Calculated properties

compound	space group	system	functional	remark	result	experiment
WSiC₂	P3m1	-	GGA-PBE	-	volume 11.9 Å³/atom	-
MgNi₂Ti₂O₈	Cmce	-	PBE+U	-	largest spin moment on one atom 1.490 μB	-
LiIn	Fd3̄m	-	GGA-PBEsol	-	lowest optical phonon at the zone centre (negative if imaginary) 130.8 cm⁻¹	-
RuCuAl₄	P4/mmm	-	r²SCAN	-	density of states within about 0.2 eV of the Fermi level 0.315 states/eV per atom	-
Sb₂Se₃	Pnma	-0.5% uniaxial strain along [001]	PBE+D3(BJ)	-	longest distance from Se to its first shell of neighbours 2.789 Å; mean transverse strain 0.157 %	-
TiVO4	Pmmm	-0.5% biaxial strain in the (001) plane	GGA-PBE	-	density of states within about 0.4 eV of the Fermi level 0.385 states/eV per atom; spin polarisation near the Fermi level 91.34 %; largest spin moment on one atom 1.030 μB; energy relative to the unstrained cell 1.045 meV/atom; mean in-plane stress, positive in tension -2.885 GPa	-
BaCaHfZrO₆	Pmmm	at 6 GPa	GGA-PBEsol	-	volume 13.6 Å³/atom	-
hexagonal Rb3Sb	P63/mmc	-4.5% uniaxial strain along [1-100]	GGA-PBEsol	-	volume 46.7 Å³/atom	-
tetragonal Nb₅Ge₃	-	-	PET-OMAD-S (machine-learned potential)	-	energy of formation -0.55 eV/atom	-
Zr₃GeO₈	P4̄3m	-	LAK	-	bulk modulus 228 GPa	-
LaLuO3	P3m1	-0.75% biaxial strain in the (0001) plane	GW (G0W0 from PBE)	doubtful: the result may have an error that comes from the set-up or the analysis	theoretical band gap 4.51 eV	LaLuO3 (Pnma): optical gap = 5.6 eV (at an unstated temperature, on a single crystal)
Ga3NAs2	P3m1	+1% uniaxial strain along [0001]	PBE+D4	-	density of states within about 0.2 eV of the Fermi level 0.108 states/eV per atom	-
La₂NP	R3̄m	-4.5% biaxial strain in the (0001) plane	vdW-DF2	-	density of states within about 0.2 eV of the Fermi level 0.157 states/eV per atom; mean Fermi velocity 3.266 10⁵ m/s; energy relative to the unstrained cell 53.73 meV/atom; mean in-plane stress, positive in tension -7.966 GPa	-
TaNb2VO10	Amm2	-	GGA-PBEsol	-	energy of formation -2.61 eV/atom	-
SnPbSi₆	R3m	-	GFN1-xTB (tight binding)	-	bulk modulus 46 GPa	-
Al4PAs2Sb	Pm	-2.25% biaxial strain in the (010) plane	GFN1-xTB (tight binding)	-	lowest optical phonon at the zone centre (negative if imaginary) -35.14 cm⁻¹	-
HfRh3	Pm-3m	-	GGA-PBEsol	-	density of states within about 0.2 eV of the Fermi level 0.856 states/eV per atom; mean Fermi velocity 4.394 10⁵ m/s; melting point 2294 K	melting point = 2278 K (quoted from Okamoto's review of the experimental Hf-Rh phase diagram)
MoS₂	-	nanosheet, +1.5% uniaxial strain along a shortest lattice vector	revPBE	doubtful: the k-points may have missed a band edge, or a crossing of bands	electron affinity 4.34 eV	-
Sc₄InBP₆	P3m1	-	HSE	-	theoretical band gap 0.27 eV	-
Ti₃NbSi₂Pb₂	Pmmm	at 16 GPa	optB88-vdW	-	density of states within about 0.2 eV of the Fermi level 0.639 states/eV per atom	-
ZrSnS₃Se	P3m1	-	PBE+D3(BJ)	-	lattice constant a 3.673 Å; lattice constant c 11.75 Å; density 4.657 g/cm³; mean distance to the nearest neighbour 2.587 Å; shortest distance from Se to its first shell of neighbours 2.689 Å; longest distance from Se to its first shell of neighbours 2.689 Å	-
Ga4TeSe2S	P3m1	-	PBE+D3(BJ)	-	volume 25.2 Å³/atom	-
IrNi	R-3m	-	GGA-PBE	-	volume 12.9 Å³/atom	-
Sb2SeTe2	-	sheet	LDA	-	lowest optical phonon at the zone centre (negative if imaginary) 52.69 cm⁻¹	-